Within r²SCAN+rVV10, SrPmCdF7 in P-1 is found to have an average volume per atom of 13.5 Å³ per atom.
Within r2SCAN, RbLa$_3$Hf$_4$Ta$_2$Te$_2$O$_{24}$ in No. 147 is found to have an average volume per atom of 15.1 Å³ per atom.
Within r²SCAN+rVV10, Ba$_2$PaAs$_3$ in No. 12 is found to have an average volume per atom of 31.7 Å³ per atom.
Within r²SCAN+rVV10, Cs$_3$BiS$_4$ in No. 62 is found to have an average volume per atom of 34.9 Å³ per atom.
NbB$_3$O$_6$ in No. 6 was studied in r2SCAN, where its average volume per atom equals 12.7 Å³ per atom.
Within r²SCAN+rVV10, CaIn$_2$AlH$_4$ in No. 121 is found to have an average volume per atom of 15.8 Å³ per atom.
Pa$_3$Ge in No. 86 was studied in r2SCAN, where its average volume per atom equals 23.9 Å³ per atom.
AcRuGe in No. 129 was studied in r2SCAN, where its average volume per atom equals 24.1 Å³ per atom.
ordered In$_{0.75}$Ga$_{0.25}$Te in No. 194 was studied in r²SCAN+rVV10, where its average volume per atom equals 34.2 Å³ per atom.
Na$_2$La$_2$Cu(BO$_3$)$_3$ in No. 46 was studied in r2SCAN, where its average volume per atom equals 12.5 Å³ per atom.
Within r2SCAN, Nd$_2$Os$_3$B$_5$ in No. 5 is found to have an average volume per atom of 14.3 Å³ per atom.
Ti$_{13}$W$_2$O$_{32}$ in No. 5 was studied in r²SCAN+rVV10, where its average volume per atom equals 11.5 Å³ per atom.
Within r2SCAN, Rb$_8$Al$_8$O$_{15}$(O$_2$) in No. 1 is found to have an average volume per atom of 15.5 Å³ per atom.
Rh4Pt2Be5 in I4mm was studied in LDA, where its average volume per atom equals 10.7 Å³ per atom.
Li$_8$Ag$_{31}$AuF$_{40}$ in No. 1 was studied in r2SCAN, where its average volume per atom equals 12.8 Å³ per atom.
Within r2SCAN, Sr$_3$SiO$_4$S in No. 62 is found to have an average volume per atom of 18.6 Å³ per atom.
Within r²SCAN+rVV10, Li$_2$CaB$_4$C$_4$ in No. 13 is found to have an average volume per atom of 9.2 Å³ per atom.
TaPtAl in No. 194 was studied in r2SCAN, where its average volume per atom equals 15.8 Å³ per atom.
Within r²SCAN+rVV10, Ba3Sr2Sn4O13 in Cmcm is found to have an average volume per atom of 14.3 Å³ per atom.
Within r2SCAN, Sc$_4$VC$_4$Br in No. 166 is found to have an average volume per atom of 13.4 Å³ per atom.
Within r²SCAN+rVV10, MgScInS$_4$ in No. 91 is found to have an average volume per atom of 21.9 Å³ per atom.
RhIr$_2$ in No. 71 (NSP calculation) was studied in r2SCAN, where its average volume per atom equals 14.0 Å³ per atom.
half-Heusler NbIrGe in F-43m was studied in HSE06, where its average volume per atom equals 17.7 Å³ per atom. As measured, NbIrGe (Pnma) has a volume of 15.52 Å³/atom (diffraction).
Within r2SCAN, Al$_6$Mo$_8$ReN$_{18}$ in No. 38 is found to have an average volume per atom of 9.7 Å³ per atom.